First-principles data

With r2SCAN, we obtain for MnSi5Th3 (P6/mmm) an E_form of -0.7 eV/atom.

With r2SCAN+rVV10, we obtain for RhTe8Y9 (R-3) an E_form of -1.5 eV/atom.

Calculations on BLi2NaO3 (P21/m) with r2SCAN yield a net magnetic moment μ of 0.0 μB per atom.

Calculations on Sc2Te3 (Fddd) with the study of doping limits (r2SCAN+rVV10, against HSE06's band edges) yield an n-type doping limit below the conduction band minimum of -0.63 eV and a p-type pinning energy relative to the VBM of -0.33 eV.

With r2SCAN, we obtain for the o-B3Ni4(001) surface (NM calculation) a surface energy per unit area of 2.5 J/m2.

With r2SCAN, we obtain for FeGe2La (P-1) a net magnetic moment μ of 0.0 μB per atom.

With r2SCAN, we obtain for the Al6CaPd(100) surface (P4/mmm) a surface energy per unit area of 1.2 J/m2.

Calculations on Bi2Te3 (P-3c1) with optB88-vdW yield a cell volume per atom of 37 Å3/atom. Experimentally, Bi2Te3 (R-3m) has a volume of 33.95 Å³/atom (diffraction).